Simulation summary

Zn<sub>3</sub>MgHg<sub>2</sub>S<sub>6</sub> (space group Cm) / HSE06 / calculated band gap: 1.87 eV
AuKF<sub>6</sub> (space group R-3m) / LDA / volume: 13.4 Å³ per atom [experimental value: volume 14.83 Å³/atom (diffraction)]
SnCaSb<sub>2</sub>O<sub>8</sub> (space group Cmmm) / r2SCAN / volume: 12.4 Å³ per atom
Hf2N2S (space group P-3m1) / PBEsol (remark: without LO-TO splitting) / highest zone-center phonon frequency: 627 cm⁻¹
HfNbTa2C4 (space group P2/m) / WC / density of states within about 0.2 eV of the Fermi level: 0.330 states/eV per atom
NiAg2Cu3 (space group P2/m) / HISS / calculated band gap: 0.00 eV
ordered Ba<sub>0.5</sub>Sr<sub>0.5</sub>GaAl (space group P4mm) / HSE06 / volume: 26.7 Å³ per atom
Ta3In3Al2 (space group P-62m) / PBEsol (remark: without LO-TO splitting) / highest zone-center phonon frequency: 331 cm⁻¹
Nb<sub>3</sub>TiB<sub>4</sub> (space group Cm) / PBEsol / density of states within about 0.4 eV of the Fermi level: 0.289 states/eV per atom / shear modulus (Hill average): 206.0 GPa / Young's modulus (Hill average): 490.1 GPa / highest zone-centre vibration of the computed cell: 666.3 cm⁻¹ / energy of mixing from NbB and TiB in the Cmcm structure: -14.02 meV/atom / Poisson's ratio (Hill average): 0.190
PdPtSn2S8 (space group P-1), +1.2% biaxial strain in the (100) plane / optB88-vdW / calculated band gap: 0.49 eV
BiInRb<sub>2</sub>I<sub>6</sub> (space group R-3) / MS-B86bl / formation energy: -0.92 eV per atom
AlZnTi<sub>4</sub>N<sub>2</sub> (space group P-6m2) / rVV10 / calculated band gap: 0.00 eV